First-principles data

Task: estimate the r²SCAN result for a (100) slab of tetragonal Au2Sc in #139 (3.5 Å thin film).
Answer: electronic density of states near the Fermi level (within about 0.2 eV) 0.737 states/eV per atom

Task: estimate the AM05 result for a (100) slab of matlockite-type PbFBr (4.1 Å thin film) (remark: doubtful: it includes the strain energy of another functional's geometry).
Answer: surface energy 0.1 J/m²

As measured, Sb2Te3 (R-3m) has a volume of 31.24 Å³/atom (diffraction).
Task: estimate the PBE+D3(BJ) result for rhombohedral antimony telluride in #166.
Answer: mean atomic volume 31 Å3/atom

Q: What does HSE06@PBE give for the (11-20) surface of w-BN in P63mc (7.7 Å film)?
A: The ionization energy is 7.5 eV.

Task: estimate the PBE result for a (001) slab of FeB-type titanium monosilicide in #62 (5.0 Å thin film).
Answer: electronic density of states near the Fermi level (within about 0.2 eV) 1.231 states/eV per atom

Task: estimate the HSEsol result for a (100) slab of orthorhombic ordered Hf0.5Ti0.5O2 in #31 (5.9 Å thin film).
Answer: calculated smallest direct gap 5.740 eV

Q: What does PBE+rVV10L give for Ge substituting for Si (site 2 of 2) in Pd2Si in P31m (1 in 9)?
A: The electronic density of states near the Fermi level (within about 0.4 eV) is 0.224 states/eV per atom.

Task: estimate the PBEsol result for a (100) slab of tetragonal Zr4CP4 in #139 (6.9 Å thin film).
Answer: electron work function 4.2 eV

Q: What does PBE give for In2ScAlN4 in P2/m (remark: doubtful)?
A: The static relative permittivity is 51.

Q: What does MACE-MPA-0 (machine-learned potential) give for cubic InPd3 in #221?
A: The mean atomic volume is 17 Å3/atom.

Q: What does PBE+D3(BJ) give for HfZrN2I2 in R3m?
A: The unit-cell parameter a is 3.690 Å and the c lattice constant is 31.18 Å.

Q: What does PBE give for a (11-20) slab of rhombohedral AgLiCl2 in #166 (7.4 Å thin film)?
A: The calculated E_gap is 2.6 eV.

In experiments on TiO2 (rutile, P42/mnm), the electron affinity is 4 eV (single crystal, derived from Au barrier height, assuming effective mass 9 m0, Au Schottky barrier).
Q: What does LDA+U give for a (001) slab of baddeleyite-type titanium dioxide in #14 (7.4 Å thin film) (remark: doubtful: the cells may differ in a second way, such as a distortion that only some of them made, so their differences needn't come from the stated change)?
A: The E_vac − E_CBM is 4.6 eV.

Q: What does MACE-MPA-0 (machine-learned potential) give for the (001) surface of CrB-type NbB in Cmcm (4.8 Å film)?
A: The surface energy is 3.1 J/m².

Q: What does PBE give for a (100) slab of monoclinic ordered NiGe0.5Si0.5 in #4 (14.0 Å thin film)?
A: The surface energy is 0.6 J/m².

Task: estimate the PBE result for a sheet of CrSiTe3.
Answer: ionization energy 5.0 eV

Q: What does MACE-MPA-0 (machine-learned potential) give for a neutral V_Zr center (next to 6 C) in trigonal Zr2CN in #164 (36-atom cell, μi = μi(pure element))?
A: The defect formation energy is 7.5 eV.

In experiments on bulk Pd3La (Pm-3m), the band gap is 0 eV (a metal, no gap).
Q: What does PBEsol give for a (111) slab of L12 Pd3La (4.8 Å thin film)?
A: The calculated E_gap is 0.0 eV.

Q: What does PBE give for MnFeS2O8 in C2/m?
A: The mean bond length at the Mn site for 6-fold coordination is 2.213 Å and the mean bond length at the Fe site for 6-fold coordination is 2.156 Å.

Q: What does PET-OMat-S (machine-learned potential) give for a (010) slab of orthorhombic ordered Cd0.5Zn0.5O in #31 (12.2 Å thin film)?
A: The surface energy is 1.9 J/m².

Q: What does PET-OMAD-S+D3(BJ) (machine-learned potential) give for orthorhombic AlCuAsI in #24?
A: The incompressibility is 56 GPa.

Q: What does PBEsol give for monoclinic Sn2Pb3Se2S3 in #12?
A: The ΔE_mix vs. C2/m Pb3Sn2S5 and C2/m Pb3Sn2Se5 is 6.218 meV per atom.

Q: What does PBEsol give for tetragonal SnHfO4 in #115?
A: The direction-averaged optical dielectric constant is 5.256 and the orientationally averaged refractive index in the long-wavelength limit is 2.293.

Q: What does LDA give for a slab cut parallel to the (10-10) plane of InAg3 (thickness ≈ 8 Å)?
A: The electron work function is 4.6 eV.